{"compound": "rhombohedral Ba2BiTaO6", "space_group": "R-3", "system": "W replacing Ba (W_Ba), 1 in 6", "experiment": "Ba2BiTaO6 (R-3): band gap = 3.2 eV (film, 40 nm, optical absorption)", "method": "r2SCANh", "calculated largest spacing between adjacent energy levels near the Fermi level [eV]": 1.743, "calculated E_gap (HOMO-LUMO) [eV]": 1.743, "net spin magnetization integrated over the cell [μ_B]": 2, "maximum site-projected spin moment [μ_B]": 1.205}
{"compound": "rhombohedral La2NiTiO6 (11-20)", "space_group": "R-3", "system": "8.3 Å film", "method": "PBEsol+DMFT", "remark": "not the ground state", "maximum PM-phase persistent d-shell moment [μ_B]": 1.848, "instantaneous d-shell moment (maximum over sites) [μ_B]": 1.896}
{"compound": "monoclinic Hf4Zr2CO2", "space_group": "C2/m", "method": "HSE06", "volume per atom [A^3/atom]": 16}
{"compound": "MgTi2Nb", "space_group": "P4/mmm", "system": "(110) surface, 9.3 Å film", "method": "HSE06", "remark": "doubtful: it includes the strain energy of another functional's geometry", "surface formation energy [J/m²]": 1.8}